Computed values

| Crystal | Space group | System | Theory | Remark | Result | measured |
|---|---|---|---|---|---|---|
| La2IrRh2Hg | C2/m | - | OFR2 | doubtful: it includes the strain energy of another functional's geometry | E_form -0.56 eV atom⁻¹ | - |
| U2Ir2Sn | P4/mbm | (100) surface, 11.4 Å film | r²SCAN | - | near-Fermi-level density of states (DOS, window half-width ≈ 0.2 eV) 1.117 states/eV per atom; spin polarization around the Fermi energy 58.20 %; largest atomic spin magnetic moment 2.409 μ_B | - |
| tetragonal Al2Co3Fe | P4/mmm | neutral antisite Al on the Fe sublattice, 24-atom cell, from the pure elements | PET-OMat-S (machine-learned potential) | - | ΔE_f -1.10 eV | - |
| (110) tetragonal BeSb2Si surface | I-42d | 12.3 Å film | r²SCAN | - | mean NN distance 2.471 Å; film thickness (nucleus to nucleus) 10.88 Å; separation of the closest pair of atoms 2.405 Å | - |
| LaNiCuGa | R3m | (11-20) surface, 8.4 Å film | r²SCAN+rVV10 | - | surface formation energy 1.47 J/m² | - |
| (10-10) hexagonal Sb2SiZr6 surface | P-62m | 13.0 Å film | HSE | - | work function 3.76 eV | - |
| Ti4SiC2Sb | P-6m2 | neutral Si-on-C antisite, 32-atom cell | LAK | - | near-Fermi-level density of states (DOS, window half-width ≈ 0.4 eV) 0.466 states/eV per atom | - |
| (110) α-Li2O surface | - | 11.3 Å film | GW (G0W0 from PBE) | doubtful | computed electronic band gap 5.84 eV | bulk Li2O (Fm-3m): optical gap 6.6 eV (optical absorption) |